DFT results

| Crystal | Space group | Case | Functional | Remark | Result | experimental value |
|---|---|---|---|---|---|---|
| Nb3Cu2Al | P4/mmm | - | HSE06 | doubtful: it includes the strain energy of another functional's geometry | formation energy per atom -0.04 eV atom⁻¹ | - |
| CaF₂ | Fm3̄m | [110]–[001] shear strain: +2.25% | r²SCAN | - | softest optical mode frequency at q = 0 (negative if unstable) 251.4 cm^-1; average ε∞ 2.192; orientationally averaged refractive index in the long-wavelength limit 1.480 | unstrained CaF2 (Fm-3m): electronic permittivity 2.04, refractive index 1.434 (at 589 nm) |
| VIr₃ | Pm3̄m | under an applied pressure of 6 GPa | HSE12+SOC | - | V/N 13.4 Å³/atom | VIr3 (Pm-3m) at ambient pressure: volume 13.83 Å³/atom (diffraction) |
| Sr₃In | P4/mmm | - | N12-SX | - | N(E) within ~0.2 eV of EF 0.700 states/eV per atom; avg. Fermi velocity vF 5.278 10⁵ m/s | - |